{"compound": "GdPd3", "space_group": "Pm-3m", "method": "DFT (r2SCAN)", "heat of formation [eV per atom]": -0.85, "experiment": "formation enthalpy = -319 kJ/mol (powder, direct synthesis calorimetry)"}
{"compound": "Cu2ZnSnS4", "space_group": "I-4", "method": "MS2", "heat of formation [eV per atom]": -0.41, "experiment": "formation enthalpy = -467.6 kJ/mol"}